Computed values

crystal, space group, system, theory, remark, result, expt.
Hf2ZrS4Se2, -, "sheet, +1.6% uniaxial strain along the shortest lattice vector", GLLB-SC, -, theoretical smallest direct gap 2.273 eV, -
tungsten monoxide (WO), #221, -, PBEsol, -, density of states within about 0.2 eV of the Fermi level 0.780 states/eV per atom; shear modulus (Hill average) 119.7 GPa; Young's modulus (Hill average) 320.2 GPa; elastic constant C11 595.3 GPa; elastic constant C12 197.1 GPa; elastic constant C44 83.99 GPa, -
Mn2NiAuSb2, R3m, at 4 GPa, LDA, -, density of states within about 0.2 eV of the Fermi level 0.357 states/eV per atom; spin polarisation near the Fermi level 0.64 %; largest spin moment on one atom 3.964 μB, -
W3MoSe8, Pmm2, -1.5% uniaxial strain along [010], GFN1-xTB (tight binding), -, "hole mass (harmonic mean over directions) 0.650 m_e; energy relative to the unstrained cell 1.096 meV/atom; uniaxial stress, positive in tension -1.295 GPa", -
InGaN2, P-4m2, -, PBE, -, lowest optical phonon at the zone centre (negative if imaginary) 143.5 cm⁻¹, -
AlCu, #123, uniaxial [110] strain of -2.25%, EAM (force field), doubtful: it relaxed to a cell whose proportions differ from the given one's by over 8%, lowest optical phonon at the zone centre (negative if imaginary) 247.7 cm⁻¹, -
Co4HfZrSi4, #12, uniaxial [100] strain of +2%, PBEsol, -, volume 13.2 Å³/atom, -
MgSn5As4, P-42m, -, PET-OMAD-S (machine-learned potential), without LO-TO splitting, highest zone-center phonon 213 cm-1, -
Al7Te10, #155, +1% biaxial strain parallel to (10-10), LDA, -, theoretical smallest direct gap 1.335 eV, -
GeBiSbS4, -, "sheet, +1% biaxial strain in its plane", PBE, doubtful, electron affinity 5.12 eV, -
MgCdF4, #65, -3% biaxial strain parallel to (010), LDA, -, lowest optical phonon at the zone centre (negative if imaginary) -92.64 cm⁻¹, -
Pb2HfSnO6, #225, -, SevenNet-0 (machine-learned potential), -, volume 14.1 Å³/atom, -
In5P2As3, Imm2, -0.75% biaxial strain in the (010) plane, r2SCAN, -, longest distance from In to its first shell of neighbours 2.639 Å; strain normal to the (010) plane 0.524 %, -
TaVN2, #123, -, r2SCAN+rVV10, -, density of states within about 0.2 eV of the Fermi level 0.701 states/eV per atom; mean Fermi velocity 4.860 10⁵ m/s, -
ZnCdTe2, R3m, +2.25% biaxial strain in the (0001) plane, MACE-MPA-0 (machine-learned potential), -, "energy relative to the unstrained cell 7.404 meV/atom; mean in-plane stress, positive in tension 1.538 GPa", -
Ta5WN6, #8, -, PBEsol, -, mean distance from the W site to its 6 nearest neighbours 2.134 Å, -
In3GaN4, #215, "under biaxial strain of +3.6% in the (110) plane, other dimensions fixed", PBEsol, -, mean distance to the nearest neighbour 2.088 Å; shortest distance from Ga to its first shell of neighbours 2.014 Å; longest distance from Ga to its first shell of neighbours 2.039 Å, -
delafossite copper indium oxide, #166, "-3% strain along [0001], no Poisson relaxation", PBE, without LO-TO splitting, highest zone-center phonon 676 cm-1, "unstrained CuInO2 (3-layer polytype, R-3m): highest zone-centre phonon 678 cm⁻¹ (powder, Raman)"
ZrNiSi2, #31, -1% biaxial strain parallel to (001), PBEsol, -, volume 13.9 Å³/atom, -
SnSiO4, P321, -, r2SCAN, -, electron effective mass 0.53 m_e, -
Hf2VRh, #123, -, MACE-MPA-0 (machine-learned potential), -, elastic constant C44 54.44 GPa; Poisson's ratio (Hill average) 0.313; longitudinal speed of sound in a polycrystal 4.389 km/s; transverse speed of sound in a polycrystal 2.290 km/s; elastic Debye temperature 292.7 K, -
K8SeS3, #221, -, AM05, -, volume 35.0 Å³/atom, -
MoSe2, -, "sheet, +3% biaxial strain in its plane", revPBE, -, ionization potential 5.29 eV, -
PdMn2, #164, -, PET-OMat-S (machine-learned potential), not the ground state, bulk modulus 77 GPa, -